First-principles data

Q: What does LDA give for FeZr$_{2}$ in I4/mcm, #140?
A: The cell volume per atom is 17.5 Å³/atom.
In experiments on it, the volume is 19.01 Å³/atom (diffraction).

Q: What does PBE+D3(BJ) give for Al$_{2}$SrB$_{2}$Se$_{7}$ in R32, #155?
A: The cell volume per atom is 31.0 Å³/atom.

Q: What does MACE-MPA-0 (machine-learned potential) give for NbHf$_{2}$N$_{3}$ in I4/mmm, #139 (+2.4% strain applied along the [001] axis)?
A: The cell volume per atom is 11.7 Å³/atom.

Task: estimate the RPBE result for B1 scandium nitride.
Answer: cell volume per atom 11.7 Å³/atom
When ScN (Fm-3m) is measured, the volume is 11.39 Å³/atom (diffraction).

Q: What does PET-OMat-S (machine-learned potential) give for HfZrO4 in Pc (+1.5% uniaxial strain along [001])?
A: The cell volume per atom is 11.9 Å³/atom.

Task: estimate the r2SCAN+D4 result for β-H$_{2}$CdO$_{2}$ (biaxially strained by -2.4% in the (0001) plane).
Answer: cell volume per atom 9.5 Å³/atom
When unstrained H2CdO2 (Cm) is measured, the volume is 9.85 Å³/atom (diffraction).

Q: What does PBE give for SnZnCo$_{2}$ in P4/mmm, #123 (spin polarisation off)?
A: The cell volume per atom is 13.5 Å³/atom.

Task: estimate the PBEsol result for AuCu3-type Pb$_{3}$La (biaxially strained by +2% in the (001) plane).
Answer: cell volume per atom 29.4 Å³/atom
In experiments on unstrained Pb3La (Pm-3m), the volume is 29.52 Å³/atom (diffraction).

Q: What does SevenNet-0+D3(BJ) (machine-learned potential) give for ordered Sn$_{0.5}$Si$_{0.5}$HfO$_{4}$ in Cmm2, #35?
A: The cell volume per atom is 11.3 Å³/atom.

Q: What does PBE give for Hf2ZrTiO8 in P2 (+0.8% uniaxial strain along [001])?
A: The cell volume per atom is 13.7 Å³/atom.

Task: estimate the PBE result for ZrTa2C3 in C2/c.
Answer: cell volume per atom 11.7 Å³/atom

Q: What does PBE give for PbIn in Pm$\bar{3}$m, #221?
A: The cell volume per atom is 29.6 Å³/atom.

Task: estimate the PBE result for Ga2Al3As4Sb in R3m.
Answer: cell volume per atom 24.9 Å³/atom

Task: estimate the PET-OMAD-S (machine-learned potential) result for CoNiSi4 in R-3m (+0.75% uniaxial strain along [0001]).
Answer: cell volume per atom 12.7 Å³/atom

Q: What does PBEsol give for CrPAs in C2/m, #12?
A: The cell volume per atom is 13.4 Å³/atom.

Task: estimate the SevenNet-0 (machine-learned potential) result for rubidium hydrosulfide in P2$_{1}$/m, #11.
Answer: cell volume per atom 27.4 Å³/atom